Q: What does PBEsol give for Nb2Cr2CN [P4mm]?
A: The bulk modulus K is 298 GPa.

In experiments on ZnO (P63mc), the bulk modulus is 143 GPa.
Task: estimate the rigid-ion Morse (force field) result for zinc-blende ZnO.
Answer: bulk modulus K 152 GPa